We ran PBEsol on AlN: AlN with 1 B, 1 Sc and 1 H added, and 2 Al removed, in charge state −1, structure 92ac63 and found that its energy relative to the starting structure is -1.32 eV.

When the (111) facet of Cu3Au-type PtCu3 is calculated with r²SCAN, the adsorption energy of intact CH4 (r²SCAN) is -0.08 eV and the r²SCAN co-adsorption energy of adjacent CH4 fragments is 0.28 eV.

We ran r2SCAN on magnesium-doped GaAs containing 50 mol% GaP, with a dopant concentration of 10^18.9 cm⁻³, after growth in 10^−2 bar of hydrogen at 1000 °C and anion share 0.8 followed by annealing at 500 °C (remark: in holes, at the solubility limit) and found that its log10 of the doping limit in cm⁻³ is 19.69.

We ran r²SCAN on Tl3AsSe3 [R3m] and found that its average volume per atom is 30.1 A^3/atom. Experiment gives it a volume of 28.50 Å³/atom (diffraction).